{"formula": "ZrTi3Te8", "sg": "R-3m", "xc": "rVV10", "cell volume per atom [Å^3/atom]": 29.7}
{"formula": "CdO7S2", "sg": "P-1, no. 2", "xc": "PBEsol", "cell volume per atom [Å^3/atom]": 15.7}
{"formula": "Lu5OSe4", "sg": "I4/mmm, no. 139", "xc": "r²SCAN+D3(BJ)", "cell volume per atom [Å^3/atom]": 20.3}
{"formula": "O3TiV", "sg": "R3c, no. 161", "xc": "CHGNet 0.3.0 (machine-learned potential)", "remark": "not the ground state", "cell volume per atom [Å^3/atom]": 10.9}
{"formula": "S4ScTa", "sg": "P2/m, no. 10", "case": "+0.8% biaxial strain in the (100) plane", "xc": "HSE06+D3", "cell volume per atom [Å^3/atom]": 21.9}
{"formula": "AgAlCu5Rh", "sg": "Pmm2, no. 25", "xc": "r2SCAN", "cell volume per atom [Å^3/atom]": 12.8}
{"formula": "Pb3Sn2HgS6", "sg": "C2/m", "xc": "PBEsol", "cell volume per atom [Å^3/atom]": 24.2}
{"formula": "Ag2S3SeSiSr", "sg": "P1, no. 1", "xc": "PBEsol", "cell volume per atom [Å^3/atom]": 22.0}
{"formula": "antiperovskite AlNTi3", "case": "+3% biaxial strain in the (111) plane", "xc": "PBEsol", "cell volume per atom [Å^3/atom]": 14.1}
{"formula": "BiCsGeI6", "sg": "P-31c, no. 163", "xc": "PBEsol", "cell volume per atom [Å^3/atom]": 49.1}
{"formula": "ordered Cu2ZnSi0.5Ge0.5S4", "sg": "C2, no. 5", "case": "+1% uniaxial strain along [010]", "xc": "r2SCAN", "cell volume per atom [Å^3/atom]": 18.3}
{"formula": "AsB6NP4", "sg": "P3m1, no. 156", "case": "at 2.5 GPa", "xc": "PBEsol", "cell volume per atom [Å^3/atom]": 10.8}
{"formula": "Ag2AuBa3Mg6Pt3", "sg": "Fmm2, no. 42", "case": "+3% biaxial strain in the (010) plane", "xc": "r2SCAN", "cell volume per atom [Å^3/atom]": 25.1}
{"formula": "BiCa2IrO6", "sg": "R-3, no. 148", "xc": "PBEsol", "cell volume per atom [Å^3/atom]": 13.3}
{"formula": "C22H12Te4", "sg": "P-1", "xc": "r²SCAN+rVV10+SOC", "cell volume per atom [Å^3/atom]": 12.7}
{"formula": "C20H10N2", "sg": "P-1, no. 2", "case": "at 3 GPa", "xc": "r²SCAN+D3(BJ)", "cell volume per atom [Å^3/atom]": 8.7, "observed": "C20H10N2 (P-1) at ambient pressure: volume = 10.24 Å³/atom (100 K, diffraction)"}
{"formula": "Ba6BiCdSb", "sg": "P-6, no. 174", "xc": "PBEsol", "cell volume per atom [Å^3/atom]": 41.9}
{"formula": "Ca3O6Se", "sg": "R-3, no. 148", "xc": "WC", "cell volume per atom [Å^3/atom]": 12.4}
{"formula": "Ca2PtAu", "sg": "Amm2", "case": "+1.2% uniaxial strain along [100]", "xc": "vdW-DF2", "cell volume per atom [Å^3/atom]": 26.0}
{"formula": "ordered MgGe0.5Si0.5O3", "sg": "Cc, no. 9", "case": "+1.2% uniaxial strain along [001]", "xc": "MACE-MPA-0 (machine-learned potential)", "cell volume per atom [Å^3/atom]": 11.1}
{"formula": "CaMoO4", "sg": "P4/nbm", "xc": "PET-OMat-S (machine-learned potential)", "cell volume per atom [Å^3/atom]": 13.4, "observed": "CaMoO4 (I41/a): volume = 12.98 Å³/atom (diffraction)"}
{"formula": "Cl", "sg": "Cmce, no. 64", "case": "at 6 GPa", "xc": "LDA", "cell volume per atom [Å^3/atom]": 18.5, "observed": "Cl (Cmce) at ambient pressure: volume = 28.86 Å³/atom (113 K, diffraction)"}
{"formula": "BeLi2Se4Sn", "sg": "I-4, no. 82", "case": "at 1.5 GPa", "xc": "PBEsol", "cell volume per atom [Å^3/atom]": 22.0}
{"formula": "CuInSe3SnTe", "sg": "P1, no. 1", "xc": "PET-OMat-S (machine-learned potential)", "cell volume per atom [Å^3/atom]": 29.1}
{"formula": "F6NiSb", "sg": "R-3, no. 148", "xc": "SevenNet-l3i5 (machine-learned potential)", "cell volume per atom [Å^3/atom]": 15.1}
{"formula": "Mg2CuAlTe4", "sg": "I-42m", "xc": "PBEsol", "cell volume per atom [Å^3/atom]": 29.9}
{"formula": "AlCdPt2", "sg": "P4/mmm, no. 123", "xc": "r2SCAN", "cell volume per atom [Å^3/atom]": 15.7}
{"formula": "Li2ZnSiS2Te2", "sg": "C2", "xc": "HSE06", "cell volume per atom [Å^3/atom]": 23.4}
{"formula": "O9Pb3TaZr2", "sg": "P-3m1, no. 164", "xc": "r2SCAN", "cell volume per atom [Å^3/atom]": 14.1}
{"formula": "CrPt5", "sg": "P4/mmm, no. 123", "case": "-1% biaxial strain in the (001) plane", "xc": "PET-OMat-S (machine-learned potential)", "cell volume per atom [Å^3/atom]": 14.8}
{"formula": "FeO4Sb", "sg": "I4_1/a, no. 88", "case": "at 6 GPa", "xc": "SevenNet-l3i5 (machine-learned potential)", "cell volume per atom [Å^3/atom]": 10.5}
{"formula": "C2HgN2Se2", "sg": "P2_1/c, no. 14", "xc": "rVV10", "cell volume per atom [Å^3/atom]": 21.5}